Calculated properties

CsBF$_4$ (Pnma, no. 62) / PET-MAD-S 1.6+D3(BJ) (machine-learned potential) / enthalpy of formation -3.30 eV atom⁻¹; vs measured: formation enthalpy = -1888 kJ/mol (298.15 K, National Bureau of Standards critical evaluation of thermochemical measurements)
Sn$_2$Ir$_2$Ca (P4/nmm, no. 129) / HISS+SOC / calculated E$_g$ 0.00 eV
NbMoN2 (P-31m) / HSE12 / near-Fermi-level density of states (DOS, window half-width ≈ 0.4 eV) 0.348 states/eV per atom
Be2CuGaSe4 (I-42m, no. 121), Co atom occupying a Cu lattice site (Co_{Cu}), 1 out of 4 / DD-r²SCANH (remark: doubtful) / calculated maximum gap around the Fermi energy 0.921 eV / calculated gap between the highest occupied and lowest unoccupied levels 0.893 eV